{"compound": "cubic Li3Sb", "method": "PBEsol", "atomic volume [A^3/atom]": 17, "experiment": "volume = 17.64 Å³/atom (diffraction)"}
{"compound": "α-cristobalite SiO2", "method": "non-SCC DFTB (tight binding)", "atomic volume [A^3/atom]": 14, "experiment": "volume = 14.11 Å³/atom (10 K, diffraction)"}
{"compound": "B2 MgAg", "space_group": "Pm-3m", "system": "+2.4% equibiaxial strain in (110), other strain components zero", "method": "EAM (force field)", "strain energy per atom [meV/atom]": 11.33, "half-trace of the in-plane stress tensor (compression negative) [GPa]": 3.578}
{"compound": "MgZnO2", "space_group": "P4/mmm", "system": "-1.2% biaxial strain in the (001) plane", "method": "PBEsol", "atomic volume [A^3/atom]": 9}
{"compound": "hexagonal potassium oxide KO", "space_group": "P63/mmc", "method": "PBEsol", "K0 [GPa]": 32}
{"compound": "hcp Ag", "system": "+2% [1-100] uniaxial strain", "method": "PBEsol", "remark": "doubtful", "strain energy per atom [meV/atom]": 2.036}
{"compound": "rock-salt NbC", "space_group": "Fm-3m", "system": "-0.8% biaxial strain in the (111) plane", "method": "AM05", "DOS within ~0.2 eV of EF [states/eV per atom]": 0.361, "average vF [10⁵ m/s]": 8.125, "free-carrier plasma energy averaged over all directions [eV]": 7.539, "unscreened plasma energy in the basal plane [eV]": 7.578, "Drude plasma frequency for light polarized along c [eV]": 7.462, "ρ0λ averaged over transport directions [10⁻¹⁶ Ω m²]": 7.115}
{"compound": "ScGaPAs", "space_group": "P3m1", "method": "PW91", "electron band mass [m₀]": 0.09}
{"compound": "NiAs-type SnCu", "space_group": "P63/mmc", "system": "-2% [0001] uniaxial strain", "method": "PBEsol", "lattice constant a [Å]": 4.139, "c lattice constant [Å]": 4.881, "volumetric mass density [g/cm³]": 8.359, "mean distance to the closest neighbouring atom [Å]": 2.562, "shortest Sn–neighbor distance in the first coordination shell [Å]": 2.683, "longest Sn bond length in the first coordination shell [Å]": 2.683, "experiment": "unstrained SnCu (NiAs type (B8), P63/mmc): a = 4.2, c = 5.1 Å"}
{"compound": "trigonal gallium aluminum nitride GaAl2N3", "space_group": "P3m1", "method": "PBEsol", "remark": "without LO-TO splitting", "highest optical phonon frequency at Γ [cm⁻¹]": 773}
{"compound": "cubic NiOs3Al4 intermetallic", "space_group": "Im-3m", "method": "rSCAN", "DOS within ~0.4 eV of EF [states/eV per atom]": 0.592, "mixing enthalpy with respect to Pm-3m OsAl and Pm-3m NiAl [meV/atom]": -15.61}
{"compound": "tetragonal ordered CdS0.5Te0.5", "space_group": "P-4m2", "system": "(001) in-plane biaxial strain of -0.75%", "method": "Stillinger-Weber (force field)", "strain energy per atom [meV/atom]": 0.748, "half-trace of the in-plane stress tensor (compression negative) [GPa]": -0.551}
{"compound": "tetragonal TaIr2Al intermetallic", "space_group": "P4/mmm", "method": "PBEsol", "remark": "doubtful", "phonon-induced electrical resistivity parallel to the basal plane at 300 K [μΩ-cm]": 8.141}
{"compound": "tetragonal InAl2As2Sb", "space_group": "I-4m2", "method": "r2SCAN", "ΔEf [eV/atom]": -0.4}
{"compound": "cubic potassium telluride K2Te", "space_group": "Fm-3m", "system": "+2% [001] uniaxial strain", "method": "PBEsol", "remark": "without LO-TO splitting", "highest optical phonon frequency at Γ [cm⁻¹]": 112}
{"compound": "AlB2-type TiB2", "space_group": "P6/mmm", "method": "PBEsol", "remark": "doubtful", "Drude plasma frequency for light polarized along c [eV]": 3.330}